ZrTl₂F₆(10-10) (P-3m1, trigonal), 10.5 Å film / DFT-PBEsol / computed band gap: 5.11 eV
BiNaK₂(10-10) (P6₃/mmc, hexagonal), 4.9 Å film / MS0 / computed band gap: 0.24 eV
1T-TaS₂, 2D form, 3 layers / rev-vdW-DF2 / computed band gap: 0.00 eV
Y4Ge2N (I4/mmm), (001) surface, 22.6 Å film / DFT-HSE06 / computed band gap: 0.00 eV
SnTi₂, slab cut parallel to the (10-10) plane, about 8 Å thick / WC / computed band gap: 0.00 eV
InAg₂Au(10-10) (P-3m1, trigonal), 13.1 Å film / DFT-HSE06 / computed band gap: 0.00 eV
TlCaI₃ (P2₁/m, monoclinic), 2D form, 1 layer / DFT-HSE06 / computed band gap: 4.06 eV
IrIn3 (Pnma), (100) surface, 7.5 Å film / DFT-HSE06 / computed band gap: 0.00 eV [experiment: bulk IrIn3 (P42/mnm): band gap 0 eV (metallic, no gap)]
Zn₂PdZr₃(101) (P4/mmm, tetragonal), 12.5 Å film / DFT-r2SCAN / computed band gap: 0.00 eV
MgBaS₂(001) (Pnma, orthorhombic), 6.9 Å film / rev-vdW-DF2 / computed band gap: 2.09 eV
Ga2AsSb (Pmn21) / HISS / computed band gap: 0.95 eV [experiment: GaAs0.5Sb0.5 (alloy, F-43m): band gap 0.81 eV]
HfLaGe₃ (P6₃/mmc, hexagonal) / DFT-HSE06 / computed band gap: 0.00 eV